Calculated properties

When tetradymite-type Sb2SeTe2 is calculated with PBE+D3(BJ), the mean atomic volume is 30 Å^3/atom. As measured, it has a volume of 30.32 Å³/atom (302 K, diffraction).
We ran PBE+D3(BJ) on Sn2S3Se in P3m1 and found that its mean atomic volume is 23 Å^3/atom.